{"formula": "Ta2NbWAl12", "sg": "Pmmm", "xc": "DFT-PBEsol", "density of states within about 0.4 eV of the Fermi energy [states/eV per atom]": 0.242, "VRH shear modulus G [GPa]": 105.0, "aggregate Young's modulus Y (VRH) [GPa]": 252.3}
{"formula": "ScGaN2", "sg": "P-4m2", "xc": "DFT (LDA)", "CBM effective mass [m₀]": 0.35}
{"formula": "tetragonal TiZrSe4", "sg": "P-4m2, no. 115", "xc": "DFT (r2SCAN)", "crystal density [g/cm3]": 5.513, "mean distance to the closest neighbouring atom [Å]": 2.621, "a-axis lattice constant [Å]": 4.547, "lattice parameter c [Å]": 6.627, "average distance from the Se site to its 2 nearest neighbors [Å]": 2.621}
{"formula": "α-Si3N4", "sg": "P31c", "xc": "revPBE", "remark": "doubtful: it includes the strain energy of another functional's geometry", "ΔEf [eV/atom]": -0.8, "expt.": "formation enthalpy -828.9 kJ/mol, or -1.227 eV/atom (α)"}
{"formula": "tetragonal ZrHfGeSiO8", "sg": "I-4, no. 82", "xc": "HSE06@PBE", "calculated minimum direct band gap [eV]": 6.400}
{"formula": "orthorhombic FeLuB3P", "sg": "Pbam, no. 55", "xc": "DFT-PBE", "total magnetic moment per atom [μB per atom]": 0.0}
{"formula": "monoclinic HfSiC2", "sg": "Cm, no. 8", "xc": "DFT-PBEsol", "calculated Eg [eV]": 0.8}
{"formula": "monoclinic WAsI", "sg": "Pm, no. 6", "xc": "vdW-DF-C09", "mean atomic volume [Å³ per atom]": 23}
{"formula": "rhombohedral Ga2Cr3Mo3", "sg": "R32, no. 155", "xc": "PET-OMat-S (machine-learned potential)", "ΔEf [eV/atom]": 0.0}
{"formula": "tetragonal ZrTi2SrO6", "sg": "P4/mmm, no. 123", "case": "P = 16 GPa", "xc": "DFT-PBE", "mean atomic volume [Å³ per atom]": 11}
{"formula": "hexagonal Ni2Te3O9", "sg": "P63/m, no. 176", "xc": "PBE+U", "a-axis lattice constant [Å]": 8.258, "lattice parameter c [Å]": 7.605}
{"formula": "hexagonal lithium rubidium sulphate", "sg": "P63, no. 173", "xc": "DFT-PBE", "lowest zone-center optical phonon frequency (negative if imaginary) [cm^-1]": 61.91, "one-third of the trace of the high-frequency dielectric tensor": 2.252, "static refractive index n(0) averaged over directions": 1.501, "optical anisotropy Δn (ne − no)": 0.000}
{"formula": "trigonal Pt2Si3", "sg": "P-3m1, no. 164", "xc": "SevenNet-l3i5 (machine-learned potential)", "lowest zone-center optical phonon frequency (negative if imaginary) [cm^-1]": 25.22}
{"formula": "ZrAu2", "sg": "I4/mmm", "case": "on the lattice of TiAu2", "xc": "DFT-PBEsol", "in-plane ρ0 × λ (⊥ c) [10⁻¹⁶ Ω m²]": 27.84, "ρ0 × λ (∥ c) [10⁻¹⁶ Ω m²]": 44.19}
{"formula": "tetragonal Hf2CaBaO6", "sg": "P4/mmm, no. 123", "case": "P = 5 GPa", "xc": "DFT (LDA)", "remark": "doubtful", "hole effective mass (harmonic mean over directions) [m₀]": 1.166}
{"formula": "hcp titanium", "case": "uniaxial strain ε = +2.25% along [0001]", "xc": "DFT-PBE", "mean atomic volume [Å³ per atom]": 18, "expt.": "unstrained Ti (P63/mmc): volume 17.66 Å³/atom (diffraction)"}